First-principles data

According to r2SCAN meta-GGA, Si3Se4 (Pbam, no. 55) (-0.8% uniaxial strain parallel to [010]) has a d_max from Si to its first coordination shell of 2.955 Å and a mean strain normal to the load axis of -0.690 %.
According to r2SCAN meta-GGA, RbAuC2 (P4/mmm, no. 123) (-3% uniaxial strain parallel to [001]) has a calculated smallest direct gap of 2.057 eV.
According to rev-vdW-DF2, B2NP (P-4m2) (+1.6% biaxial strain in the (001) plane) has an electron effective mass m* of 0.30 m_e.
According to DFT (PBEsol), RuNiAl2 (Fm-3m) has a volume of 12.5 A^3/atom.
At the DFT (PBEsol) level, Y2Zr2GeSi (P4mm, no. 99) shows a N(E) within ~0.2 eV of EF of 0.906 states/eV per atom, a Hill shear modulus of 46.46 GPa, a modulus of elasticity (Hill average) of 118.8 GPa, an elastic stiffness coefficient c11 of 132.2 GPa, an elastic stiffness coefficient c12 of 76.28 GPa and an elastic stiffness coefficient c13 of 50.73 GPa.
According to r2SCAN meta-GGA, In5As4Sb (R3m, no. 160) (-0.75% uniaxial strain parallel to [11-20]) has a volume of 29.7 A^3/atom.
According to vdW-DF3-opt2, YZn2Ga2 (I4/mmm, no. 139) has a N(E) within ~0.2 eV of EF of 0.263 states/eV per atom.
At the SevenNet-l3i5 (machine-learned potential) level, NiAuAl2 (P3m1, no. 156) shows an elastic stiffness coefficient c44 of 28.20 GPa, a ν_VRH of 0.423, a longitudinal sound velocity vl (polycrystalline) of 4.378 km/s, a S-wave velocity of the polycrystalline material of 1.601 km/s and a θD^el of 216.3 K.
At the r2SCAN+D3(BJ) level, Zr3Ti3Te4 (Amm2, no. 38) (-1% uniaxial strain parallel to [100]) shows a d_max from Ti to its first coordination shell of 3.595 Å and a mean strain normal to the load axis of 0.172 %.
According to r2SCAN+D3(BJ), SrPdO3 (P6322) (remark: without LO-TO splitting) has a highest-frequency Γ mode without LO–TO splitting of 621 1/cm.
According to PET-MAD-S 1.6+D3(BJ) (machine-learned potential), GaAlN2 (P4/mmm, no. 123) (-3% uniaxial strain parallel to [100]) has a volume of 8.6 A^3/atom.
At the r2SCAN meta-GGA level, titanite-type CaGe2O5 (C2/c, no. 15) shows a d_min(Ca–first shell) of 2.286 Å and a d_max from Ca to its first coordination shell of 2.505 Å.
According to r2SCAN meta-GGA, Zn5S2SeTe2 (C2/m) (remark: without LO-TO splitting) has a highest-frequency Γ mode without LO–TO splitting of 260 1/cm.
At the HSE06+BSE level, Cs3TeO4Cl (P-43m) shows an electron–hole binding energy of the lowest direct excitonic state of 2.801 eV and a lowest optically allowed excitonic transition energy of 3.297 eV.
At the DFT (PBEsol) level, NaAuPbTe2 (P2/c, no. 13) shows an orientationally averaged electronic relative permittivity εr,∞ of 11.89 and a static refractive index n(0) averaged over directions of 3.448.
At the DFT (PBEsol) level, Y3Sc3CuSi2 (P-62m, no. 189) shows a lowest zone-center optical phonon frequency (negative if imaginary) of 102.7 1/cm.
According to r2SCAN meta-GGA, TaTiN2 (P-62m, no. 189) has an electron-phonon resistivity at 300 K of 34.6 μΩ-cm.
According to PET-OMat-S (machine-learned potential), C49 zirconium disilicide has a volume of 16.8 A^3/atom. Experiment gives ZrSi2 (Cmcm) a volume of 16.79 Å³/atom (diffraction).
According to DFT (PBEsol), L12 HfIr3 (strained +0.75% in shear between [001] and [110]) (remark: without LO-TO splitting) has a highest-frequency Γ mode without LO–TO splitting of 179 1/cm.
At the PET-OMAD-S (machine-learned potential) level, Ca5S4Se (I4/mmm) shows an E_form of -2.18 eV per atom.
At the r2SCAN meta-GGA level, Ba3CaN2O (P4/mmm, no. 123) shows a lowest zone-center optical phonon frequency (negative if imaginary) of -154.6 1/cm.
According to DFT (PBEsol), TiCu2Zn (F-43m, no. 216) (remark: without LO-TO splitting) has a highest-frequency Γ mode without LO–TO splitting of 282 1/cm.
According to PBEsol+SOC, SrIrRhO6 (P312, no. 149) (remark: doubtful) has a net magnetic moment μ of 0.01 μB/atom.
According to PET-OMAD-S (machine-learned potential), IrPt2Al2 (P-3m1, no. 164) has a volume of 15.0 A^3/atom.
At the r2SCAN meta-GGA level, SrHfSi2O7 (Cmcm) shows a volume of 12.9 A^3/atom.
According to MACE-MPA-0 (machine-learned potential), titanium diboride (TiB2) (I41/amd, no. 141) has a volume of 8.4 A^3/atom. Experimentally, TiB2 (P6/mmm) has a volume of 8.59 Å³/atom (diffraction).
At the r2SCAN meta-GGA level, CaGa3 (Pm-3m, no. 221) shows an E_form of -0.29 eV per atom.
According to HSEsol, YPdZn2Al (Imm2, no. 44) has a calculated Eg of 0.00 eV.
At the vdW-DF3-opt2 level, Ca2Al3 (Fdd2, no. 43) shows an E_form of -0.28 eV per atom.
According to r2SCAN+D3(BJ)-ATM, YAgSSe (Cmm2, no. 35) has a volume of 22.9 A^3/atom.
At the r2SCAN+D4 level, Ba2H3Br (P-3m1, no. 164) (strained +4.5% in shear between [11-20] and [1-100]) shows an elastic strain energy of 3.024 meV/atom and a shear stress component of 0.996 GPa.
At the HSE06 hybrid DFT level, Sc2RuPd (P4/mmm, no. 123) (remark: doubtful) shows a N(E) within ~0.2 eV of EF of 0.213 states/eV per atom.